tetragonal PdNi₂ (#139), FM by PBEsol => magnetization M 0.56 μ_B/atom
triclinic Rb₆CoGe₂O₈ (#2) by r2SCAN => magnetization M 0.18 μ_B/atom
rhombohedral NiPt (#166) by WC => magnetization M 0.46 μ_B/atom [lab value: Ni0.5Pt0.5 (alloy, Fm-3m): saturation moment per atom 0.22 μB (average moment per atom)]
orthorhombic FeCo₂Sn₃ (#65) by r2SCAN => magnetization M 0.66 μ_B/atom
trigonal EuZn₂PAs (#156), +3.6% shear, axes [11-20] and [1-100] by PBE => magnetization M 1.39 μ_B/atom
monoclinic CuCr₂S₂Te₂ (#8), -2.25% (100) biaxial strain by LDA => magnetization M 0.71 μ_B/atom
Fe12Pt3Pd (I4/mmm), +2% uniaxial strain along [001] by AM05 => magnetization M 2.04 μ_B/atom
CoNi2Pd2 (R3m) by r2SCAN => magnetization M 0.83 μ_B/atom
MoCrSb4 (P2/m) by PBEsol => magnetization M 0.00 μ_B/atom
rhombohedral Bi₂FeAlO₆ (#146), (0001) plane strained biaxially by +3%, remaining dimensions unchanged by PBEsol (remark: not the ground state) => magnetization M 0.50 μ_B/atom
hexagonal PdNi (#187) by PBEsol => magnetization M 0.54 μ_B/atom
Ca5EuAg3Si5 (Cm) by PBE+U => magnetization M 0.52 μ_B/atom
trigonal ordered ReSe₁.₅Te₀.₅ (#156), lattice parameters set to W₂Se₃Te values by PBE+D3(BJ) => magnetization M 0.08 μ_B/atom
hexagonal MgCu₂TiO₄ (#187) by AM05 (remark: doubtful) => magnetization M 0.00 μ_B/atom
hexagonal FeNiHg₄ (#180) by PBE => magnetization M 0.49 μ_B/atom
rhombohedral Na₄BiFe₃O₈ (#166) by PBE+U => magnetization M 0.31 μ_B/atom
CaMg4Nd (F-43m) by r2SCAN (remark: not the ground state) => magnetization M 0.72 μ_B/atom
triclinic KV₄Mn₃O₁₂ (#1) by r2SCAN => magnetization M 0.90 μ_B/atom
FeCr2O4 (Fd-3m), +1% biaxial strain in the (001) plane by PBEsol => magnetization M 0.29 μ_B/atom [lab value: unstrained FeCr2O4 (spinel, Fd-3m): saturation moment per atom 0.12 μB (4 K)]
tetragonal MnFe₂Al (#139) by r2SCAN => magnetization M 0.92 μ_B/atom [lab value: MnFe2Al (Fm-3m): saturation moment per atom 0.395 μB (magnetization)]
tetragonal LaTiAl₂O₆ (#123) by r2SCAN => magnetization M 0.10 μ_B/atom
tetragonal LaCo₂P₂ (#139), lattice parameters set to LaCo₂B₂ values by WC => magnetization M 0.00 μ_B/atom [lab value: unstrained LaCo2P2 (tetragonal, I4/mmm): saturation moment per atom 0.156 μB (magnetic measurement)]
hexagonal TiReSe₄ (#187), under 1.5 GPa pressure by PBE+D3(BJ) => magnetization M 0.07 μ_B/atom
tetragonal Mn₂PdZn (#123) by LDA (VWN) (remark: not the ground state) => magnetization M 1.91 μ_B/atom
orthorhombic Mn₃Rh₂O₈ (#64) by PBE+U => magnetization M 0.85 μ_B/atom
orthorhombic HfTi₂VO₈ (#47), uniaxial strain ε = -1% along [001] by PBE => magnetization M 0.08 μ_B/atom
NiAs-type chromium monotelluride by WC => magnetization M 1.97 μ_B/atom [lab value: saturation moment per atom 1.15 μB (NiAs-type hexagonal, 2 K, vibrating sample magnetometry)]
tetragonal MnCoSn₄ (#97) by PBE (remark: doubtful) => magnetization M 0.00 μ_B/atom
hexagonal TiLi₂ (#194) by PBE (remark: doubtful) => magnetization M 0.77 μ_B/atom
K2CoNiF6 (Fm-3m) by r2SCAN => magnetization M 0.10 μ_B/atom
orthorhombic LuFe₅Al₇ (#44) by PBE => magnetization M 0.64 μ_B/atom
tetragonal SrFeO₂ (#123), lattice parameters set to CaFeO₂ values by PBEsol => magnetization M 0.78 μ_B/atom